DFT-r2SCAN predicts that Rb2K2Sr3CaAs4 [Fmm2] (remark: without LO-TO splitting) has a maximum zone-center phonon frequency (no LO-TO splitting) of 207 cm⁻¹.

HSE12 predicts that BeHg3TeS3 [R3m] (remark: without LO-TO splitting) has a maximum zone-center phonon frequency (no LO-TO splitting) of 500 cm⁻¹.

DFT-r2SCAN gives Sn2Ge5Si [P3m1] (-1.5% uniaxial strain along [0001]) (remark: without LO-TO splitting) a maximum zone-center phonon frequency (no LO-TO splitting) of 385 cm⁻¹.

PET-OMat-S (machine-learned potential) predicts that La6Sb2Se3S [C2] (remark: without LO-TO splitting) has a maximum zone-center phonon frequency (no LO-TO splitting) of 212 cm⁻¹.

DFT-r2SCAN gives alpha-Ti [P63/mmc] (-2.4% biaxial strain in the (10-10) plane) (remark: without LO-TO splitting) a maximum zone-center phonon frequency (no LO-TO splitting) of 206 cm⁻¹.

r²SCAN+D3(BJ) predicts that cinnabar-type HgSe [P3221] (+1.5% biaxial strain in the (11-20) plane) (remark: without LO-TO splitting) has a maximum zone-center phonon frequency (no LO-TO splitting) of 224 cm⁻¹. In experiments on unstrained HgSe (F-43m), the highest zone-centre phonon is 133 cm⁻¹ (90 K, Raman scattering).

DFT-r2SCAN gives GeSi5N8 [F-43m] (at 6 GPa) (remark: without LO-TO splitting) a maximum zone-center phonon frequency (no LO-TO splitting) of 1015 cm⁻¹.

vdW-DF-cx gives MgZn3Se2Te2 [P3m1] (remark: without LO-TO splitting) a maximum zone-center phonon frequency (no LO-TO splitting) of 302 cm⁻¹.

DFT-r2SCAN predicts that Y2In2S [R-3m] (+2% biaxial strain in the (0001) plane) (remark: without LO-TO splitting) has a maximum zone-center phonon frequency (no LO-TO splitting) of 307 cm⁻¹.

DFT-PBEsol predicts that Ta4NiCo [I422] (+0.5% uniaxial strain along [001]) (remark: without LO-TO splitting) has a maximum zone-center phonon frequency (no LO-TO splitting) of 333 cm⁻¹.

BEEF-vdW gives BeTlAlSe4 [I-4] (remark: without LO-TO splitting) a maximum zone-center phonon frequency (no LO-TO splitting) of 454 cm⁻¹.

DFT-r2SCAN predicts that Hf2CrN [Immm] (remark: doubtful: the run may have ended in a false, metastable or unconverged electronic or spin state; without LO-TO splitting) has a maximum zone-center phonon frequency (no LO-TO splitting) of 783 cm⁻¹.

MACE-MPA-0 (machine-learned potential) gives YNiZn4 [P-6m2] (remark: without LO-TO splitting) a maximum zone-center phonon frequency (no LO-TO splitting) of 258 cm⁻¹.

DFT-PBEsol predicts that pyrochlore Lu2Ti2O7 [Fd-3m] (-0.5% uniaxial strain along [001]) (remark: without LO-TO splitting) has a maximum zone-center phonon frequency (no LO-TO splitting) of 791 cm⁻¹.

DFT-r2SCAN gives VPbO2 [R-3m] (+2% uniaxial strain along [11-20], other dimensions held) (remark: doubtful: the cells may be in different spin or electronic states, so their differences needn't come from the stated change; without LO-TO splitting) a maximum zone-center phonon frequency (no LO-TO splitting) of 498 cm⁻¹.

DFT-r2SCAN gives Zr4PtCu [Cmmm] (remark: without LO-TO splitting) a maximum zone-center phonon frequency (no LO-TO splitting) of 218 cm⁻¹.